Compound & Space group & System & Method & Result & lab value \\
\hline
TlPbI3 & Cmcm & structure from r2SCAN with the rVV10 vdW correction & G0W0 from r2SCAN & calculated smallest valence-to-conduction band separation at the same k-point 3.39 eV & band gap = 2.3 eV \\
K2FeGe3Se8 & P2_1 & - & r2SCAN0 & cell volume per atom 30 Å^3/atom & volume = 28.22 Å³/atom (153 K, diffraction) \\
Pt2Al3 & P-3m1 & - & r2SCAN+D3 & formation energy from the elements -1.1 eV/atom & formation enthalpy = -475 kJ/mol (quoted from the de Boer and Pretorius compilations) \\
LiSrBO3 & P2_1/c & - & SCAN & calculated energy band gap 5.0 eV & LiSrBO3 (P21/c): optical gap = 5.81 eV (powder, sol-gel phosphor host, Gd-doped samples studied, diffuse reflectance) \\